Calculated properties

Crystal & Space group & Functional & Formation energy [eV per atom] & measured \\
\hline
TiO2 & Pnma & r2SCAN & -3.3 & TiO2 (phase not stated): formation enthalpy = -939.7 kJ/mol (298.15 K) \\
HfNbS6 & Pm & r2SCAN+D4 & -1.2 & - \\
B2 SrCd & - & r2SCAN & -0.3 & - \\
tetragonal O4 Si1 Tl4 & I$\bar{4}$ & r2SCAN & -1.5 & - \\
orthorhombic Al4 Ba1 O8 Pb1 & Imm2 & HSE06 & -2.9 & - \\
Cs3LaF6 & R-3 & r2SCAN & -3.5 & - \\
rhombohedral B2 C1 Nb2 & R$\bar{3}$m & r2SCAN+rVV10 & -0.7 & - \\
rhombohedral Bi2 Te3 & R$\bar{3}$m & PBE+D3 & -0.2 & formation enthalpy = -79.1 kJ/mol (at 298 K, by electromotive force measurements) \\